Computed values

| Formula | Space group | Case | Method | Remark | Result | lab value |
|---|---|---|---|---|---|---|
| ferroelectric lithium niobate | - | - | HSE06 | - | calculated electronic band gap 5.12 eV | optical gap = 3.79 eV |
| rhombohedral bismuth telluride | R-3m | - | revTPSS | - | bulk elastic modulus 24 GPa | bulk modulus = 32.5 GPa (alpha, rhombohedral tetradymite) |
| cubic rubidium borohydride | F-43m | - | optB88-vdW | - | isotropic shear modulus 8.67 GPa; Young's modulus (isotropic average) 21.9 GPa; Poisson's ratio of a randomly oriented polycrystal 0.265; elastic modulus C11 39.0 GPa; elastic modulus C12 3.8 GPa; elastic modulus C13 3.8 GPa | - |
| alpha-gadolinium | - | - | RPBE | - | isotropic shear modulus 22.4 GPa; Young's modulus (isotropic average) 54.2 GPa; Poisson's ratio of a randomly oriented polycrystal 0.209; elastic modulus C11 62.5 GPa; elastic modulus C12 19.4 GPa; elastic modulus C13 12.5 GPa | shear modulus = 22.3 GPa (low reliability), Young's modulus = 56 GPa, Poisson's ratio = 0.254 (hcp), C11 = 67.83 GPa (quoted from Palmer), C12 = 25.6 GPa (single crystal), C13 = 20.7 GPa (hexagonal, single crystal, 298 K) |
| Al2SiO4(OH)2 | Pnma | - | BEEF-vdW | - | bulk elastic modulus 146 GPa | - |
| wurtzite indium nitride | - | - | r²SCAN0 | - | calculated electronic band gap 1.57 eV | band gap = 0.7 eV (photoluminescence) |
| cubic RhHo | Pm-3m | - | HSEsol | - | mean atomic volume 18.7 Å3/atom | volume = 19.26 Å³/atom (diffraction) |
| Li2WO3(TeO3) | P21/c | - | r²SCAN, corrected for spin-orbit coupling | - | formation enthalpy -2.00 eV per atom | - |
| body-centered cubic molybdenum | - | - | r²SCAN | - | P-wave velocity 6.60 km s⁻¹; S-wave velocity VS 3.53 km s⁻¹; ΘD 467 K | longitudinal speed of sound = 6250 m/s (bcc), transverse speed of sound = 3.35 km/s (polycrystal, 295 K), Debye temperature = 380 K (bcc, 298 K) |
| Sr-åkermanite (strontium magnesium disilicate) | - | - | r²SCAN | - | cohesive energy per atom 6.12 eV per atom | - |
| Ba2SmInTe5 | Cmc21 | - | LDA | - | formation enthalpy -1.32 eV per atom | - |
| PdCrO2 | R-3m | - | vdW-DF2 | in its own antiferromagnetic order | net magnetization 0.00 Bohr magnetons per atom | - |
| galena (PbS) | Fm-3m | - | HSE06+D3 | - | elastic modulus C33 164 GPa; elastic modulus C44 20.7 GPa; elastic modulus C66 20.7 GPa | C44 = 24.8 GPa (cubic) |
| Mg3Cd | P63/mmc | - | revPBE+D3 | - | formation enthalpy -0.09 eV per atom | formation enthalpy = -22.6 kJ/mol for Mg3Cd, or -0.0586 eV/atom (298 K) |
| orthorhombic cesium thiocyanate | Pnma | - | PBE0 | - | calculated electronic band gap 6.17 eV | - |
| calcite-type nickel carbonate | - | - | optB86b-vdW | in its own antiferromagnetic order | net magnetization 0.00 Bohr magnetons per atom | - |
| KTP-type thallium titanyl phosphate | - | - | r²SCAN+D3 | D3 may have made this false | unit-cell parameter a 12.956 Å; b-axis length 6.500 Å; lattice constant c 10.528 Å | a = 12.906, b = 6.468, c = 10.519 Å (293 K, diffraction, on the paper's own axes) |
| D03 triiron aluminide | - | - | r²SCAN0 | - | net magnetization 2.23 Bohr magnetons per atom | saturation moment per atom = 1.3 μB |
| orthorhombic cobalt gallate | Imma | - | B3LYP | - | high-frequency relative permittivity 3.99 | - |
| Fe2P-type Pt2Ge | - | - | r²SCAN+D4 | - | formation enthalpy -0.37 eV per atom | - |
| orthorhombic ZnErCsSe3 | Cmcm | - | PBE+D3 | - | formation enthalpy -1.42 eV per atom | - |
| rhombohedral vanadium(III) chloride | R-3 | - | r²SCANh | - | mean atomic volume 24.5 Å3/atom | volume = 22.62 Å³/atom (diffraction) |
| Heusler SnMnNi2 | Fm-3m | - | LDA | - | unit-cell parameter a 5.886 Å | a = 6.048 Å (L2_1 (Heusler)) |
| tetragonal Hg6Cs2S7 | P4_2nm | lattice parameters and atomic positions from r2SCAN+rVV10 | LC-ωPBE | - | calculated electronic band gap 6.15 eV | band gap = 1.63 eV (tetragonal) |